Computed values

formula  symmetry  case  functional  remark  result  lab value
Co6Zn3SnPb2  Immm  -  PBEsol+DMFT  -  largest screened d-shell local moment in the paramagnetic phase 0.327 μB; largest unscreened (instantaneous) d-shell local moment 1.376 μB; quasiparticle mass renormalization 1.738  -
SiGe  P-4m2, tetragonal  -  MGGAC  -  calculated smallest direct gap 1.191 eV  -
Sb4Te3  R-3m  at 1.5 GPa  r2SCAN+D3(BJ)  without LO-TO splitting  maximum zone-center phonon frequency (no LO-TO splitting) 179 1/cm  -
BeHg3S4  I-42m, tetragonal  +0.5% equibiaxial strain in (001)  PET-OMAD-S (machine-learned potential)  -  atomic volume 21.9 Å³ per atom  -
MgCdZn2Te4  P-42m  -  mBEEF  -  heat of formation -0.65 eV per atom  -
LaAu2Zn2  I4/mmm, tetragonal  -  vdW-DF-cx  -  C33 142.7 GPa; C44 33.17 GPa; polycrystalline Poisson's ratio ν (Hill average) 0.381; longitudinal wave velocity of the polycrystalline aggregate 3.433 km/s; polycrystalline transverse sound velocity 1.508 km/s; θD from the mean sound velocity 185.2 K  -
PtSSe  R-3m, rhombohedral  [1-100], [0001] shear strain component = +5.4%  rVV10  -  E_strained − E_unstrained 1.268 meV atom⁻¹; τ 0.217 GPa  -
BeZn3SeTe2S  Pmm2, orthorhombic  -  PET-MAD-S 1.6+D3(BJ) (machine-learned potential)  -  heat of formation -0.71 eV per atom  -
BaSr2V2O8  R3m, rhombohedral  -  HSE06+BSE  -  binding energy of the lowest zero-momentum exciton 2.014 eV; EX (lowest bright state) 4.070 eV; index of refraction at 589 nm (excitons included) 1.980  -
CsKBaMnBr6  P3m1, trigonal  -  SCAN+rVV10  doubtful: it includes the strain energy of another functional's geometry  alloy formation enthalpy from the P-3m1 parent compounds Cs2BaMnBr6 and K2BaMnBr6 1.454 meV atom⁻¹  -
Mn2CoGa  P4mm, tetragonal  -  HSE06  doubtful: it relaxed to a cell whose proportions differ from the given one's by over 8%  heat of formation -0.12 eV per atom  -
BiO2  C2/c  -2.4% uniaxial strain along [100], other dimensions held  DD-RSH-CAM  -  calculated smallest direct gap 3.048 eV  unstrained BiO2 (C2/c): band gap 2.0 eV (powder)